Computed values

We ran r²SCAN on Zr2SnPb3O9 (space group No. 65) (at 12 GPa) and found that its a is 5.728 Å, its lattice constant b is 17.21 Å, its lattice parameter c is 4.051 Å, its density is 8.873 g/cm^3 and its ⟨dNN⟩ is 2.153 Å.
When GeSi2N4 (space group No. 6) (+0.8% biaxial strain in the (001) plane) is calculated with GGA-PBE, the a is 7.865 Å, the lattice constant b is 3.009 Å, the lattice parameter c is 7.791 Å, the density is 3.848 g/cm^3, the ⟨dNN⟩ is 1.767 Å and the smallest first-neighbour distance of silicon is 1.727 Å.
When MoPtSe4 (space group No. 10) is calculated with r2SCAN+rVV10, the a is 5.580 Å, the lattice constant b is 3.550 Å, the lattice parameter c is 6.506 Å, the density is 7.821 g/cm^3, the ⟨dNN⟩ is 2.531 Å and the angle β between the conventional lattice vectors a and c is 91.04 deg.
When ordered Ge1.5Si1.5N4 (space group No. 6) (-3% uniaxial strain along [001]) is calculated with GGA-PBEsol, the a is 7.836 Å, the lattice constant b is 3.007 Å, the lattice parameter c is 7.612 Å, the density is 4.370 g/cm^3, the ⟨dNN⟩ is 1.763 Å and the smallest first-neighbour distance of nitrogen is 1.725 Å.
When Mg2GeSiO6 (space group No. 146) is calculated with GGA-PBEsol, the a is 4.862 Å, the lattice parameter c is 13.66 Å, the density is 4.371 g/cm^3, the ⟨dNN⟩ is 1.853 Å, the smallest first-neighbour distance of silicon is 1.776 Å and the longest Si bond length in the first coordination shell is 1.845 Å.
We ran r²SCAN on W2MoN3 (space group P-6m2) and found that its a is 2.860 Å, its lattice parameter c is 8.668 Å, its density is 13.67 g/cm^3 and its ⟨dNN⟩ is 2.169 Å.
When ordered Sn0.5Ge0.5O2 (space group No. 13) (+1% biaxial strain in the (001) plane) is calculated with GGA-PBE, the a is 4.664 Å, the lattice constant b is 5.658 Å, the lattice parameter c is 5.023 Å, the density is 6.402 g/cm^3, the ⟨dNN⟩ is 1.935 Å and the smallest first-neighbour distance of germanium is 1.895 Å.
We ran PBE+U on Fe2Li2SeO6 (space group No. 12) and found that its a is 5.265 Å, its lattice constant b is 9.095 Å, its lattice parameter c is 5.229 Å and its angle β between the conventional lattice vectors a and c is 108.8 deg.
When TiNiAl2 (space group Fm-3m) (at 4.5 GPa) is calculated with GGA-PBEsol, the a is 5.974 Å, the density is 5.001 g/cm^3 and the ⟨dNN⟩ is 2.587 Å.
We ran GGA-PBEsol on a 2D slab of FeMnSSe (+2.4% uniaxial strain in its plane, at right angles to a shortest lattice vector) (remark: doubtful) and found that its a is 3.625 Å, its lattice constant b is 3.732 Å, its ⟨dNN⟩ is 2.246 Å, its thickness between the outermost atoms is 2.695 Å, its smallest first-neighbour distance of sulfur is 2.209 Å and its longest S bond length in the first coordination shell is 2.213 Å.
We ran PBE+U on Pt2Gd2O7 (space group No. 227) and found that its a is 10.37 Å. Experimentally, it has a = 10.263 Å (300 K, powder XRD).
When GeSiCSn (space group No. 160) (-2% uniaxial strain along [0001]) is calculated with GGA-PBEsol, the a is 3.738 Å, the lattice parameter c is 17.99 Å, the density is 5.296 g/cm^3, the ⟨dNN⟩ is 2.085 Å, the smallest first-neighbour distance of silicon is 1.876 Å and the longest Si bond length in the first coordination shell is 1.876 Å.
When anatase-type ZrO2 (+1.5% biaxial strain in the (001) plane) is calculated with GGA-PBEsol, the a is 4.061 Å, the lattice parameter c is 10.46 Å, the density is 4.744 g/cm^3, the ⟨dNN⟩ is 2.087 Å, the smallest first-neighbour distance of oxygen is 2.087 Å and the longest O bond length in the first coordination shell is 2.132 Å. Experimentally, unstrained ZrO2 (monoclinic, P21/c) has a density of 5.82 g/cm³.
We ran GGA-PBE on Al5Ag2Co (space group No. 164) (+0.8% uniaxial strain along [0001]) and found that its a is 2.860 Å, its lattice parameter c is 17.77 Å, its density is 5.401 g/cm^3, its ⟨dNN⟩ is 2.701 Å, its smallest first-neighbour distance of aluminum is 2.446 Å and its longest Al bond length in the first coordination shell is 2.905 Å.
When BaSrTi2O6 (space group Amm2) (-1% biaxial strain in the (010) plane) is calculated with GGA-PBEsol, the a is 7.768 Å, the lattice constant b is 5.616 Å, the lattice parameter c is 5.545 Å, the density is 5.720 g/cm^3, the ⟨dNN⟩ is 2.061 Å and the smallest first-neighbour distance of titanium is 1.890 Å.
When TiHfSr2O6 (space group No. 38) is calculated with GGA-PBEsol, the a is 7.920 Å, the lattice constant b is 5.695 Å, the lattice parameter c is 5.738 Å, the density is 6.385 g/cm^3, the ⟨dNN⟩ is 2.072 Å and the smallest first-neighbour distance of strontium is 2.646 Å.